First-principles data

formula & symmetry & lab value & functional & calculated band-gap energy (incl. SOC) [eV] \\
\hline
ytterbium trialuminide (YbAl$_{3}$) & No. 221 & band gap 0 eV (a metal, no gap) & r2SCAN & 0.00 \\
InPu$_{2}$Rh$_{2}$ & No. 127 & - & r2SCAN & 0.00 \\
FeRhPt4 & P-1 & - & r2SCAN & 0.00 \\
AuPdPtZn & No. 99 & - & r2SCAN & 0.00 \\
Au$_{2}$InPd$_{6}$ & No. 12 & - & r2SCAN & 0.00 \\
Sc2HfNi9 & P63/mmc & - & r2SCAN & 0.00 \\
IrBr3Cl & Cc & - & r2SCAN+rVV10 & 0.00 \\
PSc$_{5}$Te$_{4}$ & No. 166 & - & r2SCAN & 0.00 \\
La$_{2}$P$_{3}$Pt$_{7}$Sc & No. 119 & - & HSE06 & 0.00 \\
Au$_{3}$Ca$_{3}$Mg & No. 63 & - & r2SCAN & 0.00 \\
Ca4Pt3Au & Pmm2 & - & r2SCAN & 0.00 \\
EuO$_{6}$Sr$_{2}$U & No. 14 & - & r2SCAN & 0.00 \\
HfZn$_{2}$Zr & No. 225 & - & r2SCAN & 0.00 \\
Au$_{4}$Ti$_{3}$Zn$_{2}$ & No. 12 & - & r2SCAN & 0.00 \\
CuHf$_{2}$P & No. 11 & - & r2SCAN & 0.00 \\
La$_{3}$Pt$_{4}$Sb$_{4}$ & No. 71 & - & r2SCAN & 0.00 \\
Cu$_{10}$Fe$_{3}$Mn$_{2}$S$_{20}$Sn$_{5}$ & No. 23 & - & HSE06 & 1.49 \\
MnNi6Sb & P-6m2 & - & r2SCAN & 0.00 \\
Ba$_{2}$BiSb & No. 38 & - & r2SCAN+rVV10 & 0.00 \\
Ir$_{2}$Y$_{5}$Zn & No. 140 & - & r2SCAN & 0.00 \\
zinc telluride (ZnTe) & No. 63 & ZnTe (F-43m): band gap 2.26 eV & HSE06 & 0.00 \\
In$_{2}$Pd$_{8}$Te & No. 123 & - & HSE06 & 0.00 \\
C$_{4}$Ta$_{2}$V$_{3}$ & No. 12 & - & r2SCAN & 0.00 \\
LaPtSc & No. 129 & - & r2SCAN & 0.00 \\
AuCaSb & No. 194 & - & HSE06 & 0.00 \\
K$_{3}$NpS$_{6}$V$_{2}$ & No. 12 & - & r2SCAN & 0.00 \\
ScAu4In & C2/m & - & r2SCAN & 0.00 \\
Ba$_{3}$O$_{7}$Ta$_{2}$ & No. 65 & - & HSE06 & 0.00 \\
Au$_{2}$CuSn & No. 160 & - & r2SCAN & 0.00 \\
In$_{5}$MgTe$_{8}$ & No. 5 & - & r2SCAN+rVV10 & 0.00 \\
Mo$_{5}$ScW$_{6}$ & No. 71 & - & r2SCAN & 0.00 \\
Ba$_{4}$HfNb$_{9}$O$_{18}$ & No. 123 & - & r2SCAN & 0.00 \\